Simulation summary

As measured, CrPt (CuAuI type, P4/mmm) has an ordered moment of 2.24 μB (for Cr, 300 K, atomically ordered). Within SCAN, CrPt (P4/mmm) is found to have a density of states N(E) averaged over approximately EF ± 0.4 eV of 0.780 states/eV per atom and a maximum local spin moment of 2.331 μB. Within optB88-vdW, the Ti-Nb-Al compound Ti2NbAl5 (I4/mmm) is found to have a mean atomic volume of 16.3 Å3/atom. TaNb2Ni2Al7 (Cm) (at 4 GPa) was studied in r²SCAN, where its mean atomic volume equals 14.6 Å3/atom. LaInSe3 (lanthanum indium selenide) (R3m) was studied in SG4, where its hole effective mass (harmonic mean over directions) equals 0.746 mₑ. Within PET-OMAD-S (machine-learned potential), WTi4C5 (R3m) is found to have a mean atomic volume of 11.4 Å3/atom. the Ta-Cu-Al compound Ta5CuAl4 (P4/mmm) was studied in BEEF-vdW, where its density of states N(E) averaged over approximately EF ± 0.2 eV equals 0.525 states/eV per atom. ordered GaP0.2As0.6Sb0.2 (Imm2) was studied in GFN1-xTB (tight binding) (remark: without LO-TO splitting), where its ω_max(Γ) equals 306 1/cm. Experiment gives AgGaS2 (I-42d) a volume of 21.15 Å³/atom (diffraction). Within HSE, AgGaS2 (P3m1) is found to have a mean atomic volume of 19.0 Å3/atom.